Formula & Space group & System & Method & Remark & Result & measured \\
\hline
Zr2TiN2 & C2/m & neutral Ti-on-Zr antisite (4-fold site), 30-atom cell & DFT-HSE06 & - & density of states within about 0.4 eV of the Fermi energy 0.318 states/eV per atom & - \\
PdAgS4 & P2/c, monoclinic & neutral Pd vacancy, 24-atom host supercell & DFT-r2SCAN & doubtful: the cell's symmetry or starting geometry may have kept it from a lower structure & density of states within about 0.4 eV of the Fermi energy 0.498 states/eV per atom & - \\
CuIrS2 & R-3m & (11-20) surface, 3.6 Å film & DFT-r2SCAN & - & surface energy per unit area 0.91 J/m^2 & - \\
Mn4Fe8CoNi & C2, monoclinic & - & DFT-r2SCAN & - & density of states within about 0.4 eV of the Fermi energy 0.699 states/eV per atom; spin polarization near the Fermi level -57.08 %; maximum site-projected spin moment 3.632 μ_B; mixing enthalpy with respect to Imm2 Mn2Fe4Co and Imm2 Mn2Fe4Ni 3.608 meV/atom & - \\
LaYBi & I4/mmm, tetragonal & - & DFT-HSE06 & - & theoretical E_gap 0.00 eV & - \\
YB6 & Pm-3m & Te substituting for B, 1 in 24 & DFT-HSE06 & - & density of states within about 0.4 eV of the Fermi energy 0.118 states/eV per atom & - \\
CoNi6Cu & P4/mmm, tetragonal & Ag-on-Ni substitution (next to 4 Co and 8 Ni), substituted fraction x = 1/24 & DFT-PBEsol & - & energy of substitution 1.33 eV & - \\
Ga4Al4NP7 & P1 & In substituting for Ga (site 1 of 4), 1 in 8 & DFT-HSE06 & - & energy of substitution 0.66 eV & - \\
Fr2NaAlCl6 & Fm-3m, cubic & - & PET-MAD-S 1.6 (machine-learned potential) & without LO-TO splitting & maximum zone-center phonon frequency (no LO-TO splitting) 309 cm^-1 & - \\
Li2O & P42/mnm, tetragonal & - & DFT-HSE06 & - & V/N 9.3 Å³ per atom & Li2O (Fm-3m): volume = 8.18 Å³/atom (diffraction) \\
GeO2 & Pnma, orthorhombic & - & MACE-MPA-0+D3(BJ) (machine-learned potential) & - & V/N 12.4 Å³ per atom & GeO2 (P42/mnm): volume = 9.23 Å³/atom (diffraction) \\
Ti2RhC & R-3m & neutral C vacancy, 28-atom cell & DFT-HSE06 & - & density of states within about 0.4 eV of the Fermi energy 0.487 states/eV per atom & - \\